Simulation summary

CsAuF6 [No. 166] by r²SCAN -> wavenumber of the lowest-lying optical phonon at the Brillouin zone centre (negative if imaginary) -42.51 1/cm
InAl2PAs2 [No. 44] by DFT-LDA -> calculated minimum direct energy gap 1.502 eV
Cu2SiS3 [Imm2], on the lattice of Cu2GeS3 by HSEsol -> calculated minimum direct energy gap 1.080 eV [observed: unstrained Cu2SiS3 (Cc): band gap = 2.56 eV (powder)]
KTlH2F4 [No. 97] by HSE -> calculated minimum direct energy gap 6.576 eV, hole effective mass (harmonic mean over directions) 1.024 m_0